First-principles data

rev-vdW-DF2 gives Zn substituting for In (next to 1 In and 3 S) in In2Ga2SSe3 (P3m1) (1 in 8) (remark: doubtful: the moment doesn't fit the electron count, so bands are partly filled on this k-mesh) a net spin moment of the cell of 0.545 μB and a largest spin moment on one atom of 0.026 μB.

BEEF-vdW gives the (110) surface of MgRuNiGa (F-43m) (thickness t = 6.3 Å) (remark: doubtful: it includes the strain energy of another functional's geometry) a surface energy of 1.58 J/m².

DFT (r2SCAN) gives the (10-11) surface of V3Cr2Al2 (R-3m) (thickness t = 14.3 Å) (remark: doubtful) a density of states within about 0.2 eV of the Fermi level of 0.512 states/eV per atom, a spin polarisation near the Fermi level of 18.78 % and a largest spin moment on one atom of 3.583 μB.

DFT (r2SCAN) predicts that a neutral Y vacancy in Y2SiS (I41/amd) (32 atoms/cell) has a mean outward shift of the defect site's first shell of neighbours of 0.001 Å and a largest shift of a host atom of 0.152 Å.

N12 predicts that HfB2 (P-3m1) has a density of states within about 0.4 eV of the Fermi level of 0.093 states/eV per atom.

rVV10 predicts that the (101) surface of V2Ir3Zn (P4/mmm) (thickness t = 10.7 Å) (remark: doubtful: it includes the strain energy of another functional's geometry) has a surface energy of 2.66 J/m².

DFT-LDA predicts that a neutral Ag vacancy in Ag2ZnSiTe4 (I-42m) (supercell size: 32 atoms, reference: pure elements) (remark: doubtful: it includes the strain energy of another functional's geometry) has a formation energy of 0.36 eV.

hybrid DFT (HSE06) gives a W-for-Cd substitution in wurtz-stannite Ag2CdSiS4 (1 in every 4 substituted) a theoretical widest gap near the Fermi level of 0.811 eV, a theoretical gap between filled and empty levels of 0.553 eV, a net spin moment of the cell of 2 μB and a largest spin moment on one atom of 1.053 μB. Experiment gives undoped Ag2CdSiS4 (Pmn21) a band gap of 2.56 eV (powder, diffuse reflectance).

SOGGA gives a Co-for-Ni substitution (6-fold site) in PuNi5 (P6/mmm) (1 in every 30 substituted) (remark: doubtful) a density of states within about 0.4 eV of the Fermi level of 1.895 states/eV per atom, a spin polarisation near the Fermi level of 71.18 %, a net spin moment of the cell of 17.11 μB and a largest spin moment on one atom of 4.784 μB.

hybrid DFT (HSE06) predicts that Mn substituting for Cu in Cu2ZnSnSe4 (I-42m) (1 in 8) (remark: doubtful: it includes the strain energy of another functional's geometry) has a substitution energy of -0.31 eV.

DFT-LDA gives the (0001) surface of Co (P6/mmm) (thickness t = 4.0 Å) a magnetic moment of 1.70 μB per atom.

r2SCAN+rVV10 gives a Pd-for-Pt substitution in FePtCu2 (I-4m2) (1 in every 8 substituted) (remark: doubtful: it includes the strain energy of another functional's geometry) a substitution energy of 0.45 eV.

TM predicts that Sc2Mo2Cr7Co (Pm) (far pair) has a density of states within about 0.4 eV of the Fermi level of 1.045 states/eV per atom.

DFT (PBEsol) predicts that a Mn-for-Cu substitution in orthorhombic SrCuO2 (1 in every 8 substituted) has a substitution energy of -1.59 eV.

r2SCAN+D3(BJ)-ATM predicts that the (010) surface of Rb2SrSn2Se4 (C2/m) (8.4 Å film) has an ionization energy of 4.15 eV.

DFT (r2SCAN) predicts that In2Ga5P3Sb4 (R3m) has a theoretical gap between filled and empty levels of 0.000 eV.

DFT (r2SCAN) gives the (100) surface of Cd2SnSiP4 (I-4) (thickness t = 14.4 Å) an ionization energy of 5.14 eV.

DFT (r2SCAN) predicts that a Re-for-W substitution in Ba3W2O9 (R-3c) (1 in every 4 substituted) has a theoretical widest gap near the Fermi level of 2.607 eV and a theoretical gap between filled and empty levels of 0.416 eV.

optB88-vdW predicts that CoNiAl (I41md) (remark: doubtful: it includes the strain energy of another functional's geometry) has a formation energy of -0.33 eV per atom.

r2SCAN-L predicts that a neutral C interstitial in Ta2Mo3CrC6 (P3m1) (48 atoms/cell) has a density of states within about 0.4 eV of the Fermi level of 0.359 states/eV per atom.

DFT (r2SCAN) predicts that a neutral Te interstitial in Hg2Zn5Te7 (I-4m2) (28 atoms/cell) has a largest shift of a host atom of 1.365 Å.

hybrid DFT (HSE06) predicts that Hg2Mg2BeSe3Te2 (Cm) has an onset of strong absorption (10 per μm) of 2.572 eV, a reflectance at 589 nm of 25.23 %, a refractive index at 589 nm of 2.991, an extinction coefficient at 589 nm of 0.273, a refractive index at 193 nm of 2.204 and an extinction coefficient at 193 nm of 1.951.

DFT (r2SCAN) gives Hf4S4SeTe3 (P3m1) a density of states within about 0.4 eV of the Fermi level of 0.225 states/eV per atom.

DFT (r2SCAN) predicts that La2Rh3Au (R-3m) has a density of states within about 0.4 eV of the Fermi level of 0.623 states/eV per atom.